First-principles data

At the WC level, B3N2As in P3m1 (under 4 GPa pressure) shows a density of states N(E) averaged over approximately E_F ± 0.2 eV of 0.084 states/eV per atom. At the DFT (PBEsol) level, MgRuPdIn in F-43m shows a density of states N(E) averaged over approximately E_F ± 0.2 eV of 0.424 states/eV per atom and an average v_F of 5.491 10⁵ m/s. At the DD-r²SCANH level, SbPO4 in Cmcm shows a calculated minimum direct energy gap of 6.455 eV. According to r2SCAN meta-GGA, BaRhAl4Si2 in P4/mmm has a bulk resistivity at room temperature of 29.8 μΩ·cm. At the HISS+SOC level, SnS2 in Pbcn shows a calculated band gap of 0.40 eV. When SnS2 (P-3m1) is measured, the band gap is 2.17 eV. At the rigid-ion Morse (force field) level, Zn2ZrTiO6 in R3 shows a lowest zone-center optical phonon frequency (negative if imaginary) of 126.2 cm-1. At the PET-MAD-S 1.6 (machine-learned potential) level, NaCl-type GaTe (remark: without LO-TO splitting) shows an ω_max(Γ) of 66 cm-1. As measured, GaTe (C2/m) has a highest zone-centre phonon of 284 cm⁻¹ (Raman scattering). At the DFT (PBEsol) level, V4CoAg in P4/mmm (on the lattice of Ti4CoAg) shows a magnetic moment per atom of 0.46 μB/atom. According to HSE06 hybrid DFT, Sc2NO in R-3m has a calculated band gap of 0.00 eV. At the r2SCAN meta-GGA level, Sc2In2Ga3N7 in R3m shows an E_f of -0.63 eV atom⁻¹. At the MACE-MPA-0 (machine-learned potential) level, Sc2HfCu in P4/mmm (-0.5% uniaxial deformation along [001]) shows a lowest zone-center optical phonon frequency (negative if imaginary) of 97.37 cm-1. At the HSE06 hybrid DFT level, CsAgTe in P-6m2 shows an average electron effective mass of 0.14 mₑ. According to HSE06 hybrid DFT, Rh2In3 in P-3m1 (under 16 GPa pressure) (remark: without LO-TO splitting) has an ω_max(Γ) of 243 cm-1. According to PBEsol+D3(BJ), In4As3Sb in P3m1 has an atomic volume of 28.9 Å³/atom. At the HSE06 hybrid DFT level, InSiO3 in P-31m shows a bulk modulus of 134 GPa. According to PBEsol+D3, AlGa3Se4F4 in P3m1 has an E_f of -1.52 eV atom⁻¹. According to LAK, Ti3ZnC2 in P6_3/mmc has a density of states N(E) averaged over approximately E_F ± 0.4 eV of 0.404 states/eV per atom. According to DFT (PBEsol), thortveitite-type Sc2Ge2O7 ((100) plane strained biaxially by +1.5%) has a lowest zone-center optical phonon frequency (negative if imaginary) of -68.23 cm-1, an average high-frequency dielectric constant of 3.886 and a directionally averaged long-wavelength refractive index of 1.971. In experiments on unstrained Sc2Ge2O7 (C2/m), the refractive index is 1.847. According to optB88-vdW, BaSn2I6 in R-3m has a calculated band gap of 1.81 eV. At the r2SCAN meta-GGA level, BaMgAu2 in R-3m shows a lowest zone-center optical phonon frequency (negative if imaginary) of 67.85 cm-1. At the r²SCAN+D4 level, CsRbCa2AsSb in P4mm shows a lowest zone-center optical phonon frequency (negative if imaginary) of 41.70 cm-1, an average high-frequency dielectric constant of 5.431, a directionally averaged long-wavelength refractive index of 2.331 and a signed birefringence (n_ε − n_ω) of -0.094. According to DFT (PBEsol), HfTiSi2S8 in I-4m2 has a bulk modulus of 92 GPa. At the AM05 level, KAg3ZrSe4 in P-43m (+1.6% [110] uniaxial strain, lateral dimensions fixed) shows a strain energy per atom of 0.833 meV per atom and a uniaxial normal stress (compression negative) of 0.618 GPa. According to HSE06 hybrid DFT, CoNiW2Sb4 in P-3m1 has a bulk modulus of 155 GPa. According to vdW-DF2, ZnGeN2 in R3m has a calculated band gap of 0.00 eV. In experiments on ZnGeN2 (orthorhombic, Pna21), the band gap is 3.3 eV (direct). According to DFT-LDA, HfNi2Cu in P4/mmm (remark: doubtful: it includes the strain energy of another functional's geometry) has an E_f of -0.32 eV atom⁻¹. At the r2SCAN meta-GGA level, CdPt5Sb in P4/mmm shows a lowest zone-center optical phonon frequency (negative if imaginary) of 67.10 cm-1. At the DFT (PBEsol) level, Ta5VCN2 in P3m1 shows an atomic volume of 12.9 Å³/atom. At the DFT (PBEsol) level, Y4Se3STe2 in C2 shows an E_f of -1.77 eV atom⁻¹. According to DFT (PBEsol), Nb2Ru in I4/mcm has a density of states N(E) averaged over approximately E_F ± 0.2 eV of 1.067 states/eV per atom, a polycrystalline shear modulus in the Voigt-Reuss-Hill approximation of 42.45 GPa, a Young's modulus E in the Hill approximation of 119.5 GPa, a c11 of 279.3 GPa, a c12 of 201.4 GPa and a c13 of 169.8 GPa. According to DFT-LDA, Ba3As3P3N8O6 in P1 has a hole effective mass (harmonic mean over directions) of 1.725 mₑ. According to HSE12s, MoPd3 in P6_3/mmc has a c33 of 391.4 GPa, a c44 of 66.63 GPa, a ν_VRH of 0.344, a longitudinal wave speed c_L in a polycrystal of 5.345 km/s, a polycrystalline transverse sound velocity of 2.604 km/s and an elastic-constant Debye temperature T_D of 356.2 K.